{"compound": "Ca2Pt2In", "space_group": "C2/c, #15", "system": "r2SCAN-optimized geometry with lattice parameters b < c < a", "method": "LAK + Boltzmann transport with a constant mean free path", "remark": "the same calculation in r2SCAN missed its lab check; the mean Hall coefficient's sign depends on the scattering that is assumed", "ordinary Hall coefficient R0 in the weak-field limit at 295 K, averaged over directions (negative for electron-like carriers) [×10⁻¹⁰ m³/C]": 3.31}
{"compound": "intermediate in the gas-phase ligand metathesis MoO2F2 + Al(CH3)2Cl → MoO2ClF + Al(CH3)2F", "system": "S = 0, new bonds formed and old bonds not yet broken", "method": "ωB97M-V//ωB97X-D3(BJ)", "remark": "not checked against measurements", "ΔH(298 K) relative to separated reactants [kJ mol⁻¹]": -97.9}
{"compound": "a-InGaZnO (In:Ga:Zn = 1:1:4)", "system": "O atom (of a hydroxyl; neighbours Zn at 1.98 Å (which has 4 O), In at 2.06 Å (5 O); H at 0.985 Å; 0.99 Å from the defect) at interstitial H (charge +1; as a hydroxyl; nearest metals Zn at 2.3 Å, Ga at 2.5 Å, Zn at 2.5 Å, In at 2.6 Å and Zn at 2.9 Å)", "method": "r2SCAN with half a core hole", "remark": "such values missed their lab check; a learned potential made the glass; includes a lasting rearrangement of the glass", "O K-edge XAS onset shift vs. the same atom in the defect-free structure [eV]": 1.58, "O K-edge absorption centroid shift relative to the same atom without the defect [eV]": 1.62}
{"compound": "the gas-phase dissociative ionization e⁻ + CHFBrI → CHBrI⁺ + F + 2 e⁻", "method": "PBE0-D3(BJ)//ωB97X-D3(BJ)", "minimum energy thermochemically required for the reaction at 0 K [eV]": 12.36}
{"compound": "InGaZnO4 (amorphous, low density, 4.75 g/cm³)", "system": "In atom (bonded to 6 O; to 5 O without the defect; 3.86 Å from the defect) at an O vacancy (charge 0; the missing O was bonded to 1 In and 3 Zn; nearest metals Zn at 1.6 Å, In at 1.6 Å, Zn at 2.3 Å, Zn at 3.0 Å and Zn at 3.1 Å)", "method": "HSE06 on r2SCAN geometries", "remark": "such values missed their lab check, which had only other elements; a learned potential made the glass; includes a lasting rearrangement of the glass", "¹¹⁵In nuclear quadrupole coupling constant (C_Q) [MHz]": 303}
{"compound": "H-transfer step from adsorbed Rh(CH2CHCH2)2 to the Rh(111) surface, Rh(CH2CHCH2)2* → Rh(CH2CHCH2)(CH2CHCH)* + H*", "method": "harmonic transition-state theory on optB88-vdW//rev-vdW-DF2", "remark": "the same calculation in rev-vdW-DF2 missed its lab check on barriers", "log10 of the forward rate constant in s⁻¹ at 200 °C": 8.8, "log10 of the forward rate constant in s⁻¹ at 300 °C": 9.4, "log10 of the forward rate constant in s⁻¹ at 400 °C": 9.9, "log10 of the reverse rate coefficient in s⁻¹ per surface site at 300 °C, for unit coverages of the reacting species": 5.4}
{"compound": "antiperovskite La3InN", "method": "r2SCAN meta-GGA", "remark": "without dispersion, so weakly bound layers or chains may lie too far apart", "a-axis lattice constant [Å]": 5.141, "expt.": "a = 5.128 Å (diffraction)"}
{"compound": "a-InGaZnO (In:Ga:Zn = 2:3:1)", "system": "Ga atom (bonded to 4 O; 3.70 Å from the defect) at interstitial H (charge +1; as a hydroxyl; nearest metals Ga at 2.6 Å, Zn at 2.6 Å, Ga at 2.6 Å, Ga at 2.9 Å and Ga at 3.3 Å)", "method": "LAK on r2SCAN geometries", "remark": "such values missed their lab check; a learned potential made the glass", "⁷¹Ga quadrupolar coupling constant C_Q [MHz]": -8.7}
{"compound": "4H-SiC(0001) surface whose top silicon atoms each carry one chemisorbed OH", "system": "Cl atom (bonded to Al; accepting an H bond from O; one of 3 alike) of intact adsorbed AlCl3, adsorbed at an areal density of 1.02/nm²", "method": "HSE06 ΔSCF on r2SCAN+rVV10 geometries", "remark": "not checked against measurements; an idealized termination", "Cl 2p3/2 core-level shift with respect to Al-bound Cl in gaseous AlCl3 [eV]": -3.65}
{"compound": "Al substituting for Si at the Σ11 (113)[1-10] symmetric tilt grain boundary in fluorite NiSi2", "system": "one solute atom per 0.72 nm²", "method": "DFT (PBEsol)", "remark": "not checked against measurements", "change in Griffith work of interfacial separation per solute atom (Rice-Wang, negative if embrittling), solute at the energetically preferred site on either fracture surface [eV]": 0.41}
{"compound": "electron-attachment-induced fragmentation of vapor-phase PtOF into PtO⁻ and neutral F", "method": "ωB97M-V//ωB97X-D3(BJ)", "remark": "not checked against measurements; unsure, as CCSD(T) disagrees; a ground state's spin is unsure", "minimum energy thermochemically required for the reaction at 0 K [eV]": 1.93}
{"compound": "gas-phase dissociative ionization e⁻ + Hf(NMe2)2(OEt) → Hf(NMe2)(OEt)⁺ + NMe2 + 2 e⁻", "method": "B2GP-PLYP-D3(BJ)//ωB97X-D3(BJ)", "remark": "not checked against measurements", "minimum energy thermochemically required for the reaction at 0 K [eV]": 9.55}